β-NaFeO2-type MgN2Si, ε_[100] = -1.2%, uniaxial by r2SCAN meta-GGA (remark: without LO-TO splitting) → highest-frequency Γ mode without LO–TO splitting 970 cm⁻¹; vs expt.: unstrained MgN2Si (wurtzite-derived orthorhombic, Pna21): highest zone-centre phonon = 1026 cm⁻¹ (powder, Raman)
InGa5P5As (space group P3m1) by r2SCAN meta-GGA → volume 22 Å^3/atom
hexagonal CoGeMn (space group P6_3/mmc), ε_biax = +2.4% in the (10-10) plane by HSEsol → net spin moment 1.6 Bohr magnetons per atom; vs expt.: unstrained CoGeMn (Ni2In type, P63/mmc): saturation moment per atom = 0.92 μB
CGaOSc (space group R-3m) by DFT (PBEsol) (remark: without LO-TO splitting) → highest-frequency Γ mode without LO–TO splitting 647 cm⁻¹
AsBGa3PSb2 (space group Pm) by r2SCAN meta-GGA → electronic density of states near the Fermi level (within about 0.2 eV) 0.038 states/eV per atom
Ag2BC2 (space group I4/mmm) by HSE06 hybrid DFT → softest optical mode frequency at q = 0 (negative if unstable) 48.30 cm⁻¹
SeZn, at a pressure of 0.5 GPa by HSE06 hybrid DFT → volume 23 Å^3/atom; vs expt.: SeZn (F-43m) at ambient pressure: volume = 22.76 Å³/atom (diffraction)
ordered Ba1.5Sr0.5SnTe3 (space group Cm) by HISS → calculated band gap 2.1 eV
AgCoSn4 (space group P4/mmm) by r2SCAN meta-GGA → c-axis resistivity–mean free path product 11.93 10⁻¹⁶ Ω m²
monoclinic wolframite-type CuO4W (space group P2/c), ε_biax = +1% in the (010) plane by vdW-DF-cx (remark: not the ground state; doubtful: the run may have ended in a false, metastable or unconverged electronic or spin state) → electronic density of states near the Fermi level (within about 0.4 eV) 0.430 states/eV per atom, maximum local spin moment 0.000 μ_B; vs expt.: unstrained CuO4W (triclinic cuproscheelite, P-1): ordered moment = 0.67 μB (for Cu)
Ag2BaSe4Si (space group I222) by DFT (PBEsol) → E_form -0.8 eV atom⁻¹
LaP2Sn (space group P4/mmm) by HSE06 hybrid DFT → calculated band gap 0.0 eV
YFeSi2 (space group C2/m) by DFT (PBEsol) → volume 16 Å^3/atom
MoS6SnW (space group Cm), ε_[010] = -1%, uniaxial by SCAN+rVV10 → energy relative to the unstrained structure 1.272 meV atom⁻¹, uniaxial stress (+ tensile, − compressive) -2.028 GPa
Si3Ge (space group C2/m) by PET-MAD-S 1.6 (machine-learned potential) → E_form 0.0 eV atom⁻¹
NbBSe (space group R-3m) by r2SCAN+D3(BJ) → softest optical mode frequency at q = 0 (negative if unstable) 104.3 cm⁻¹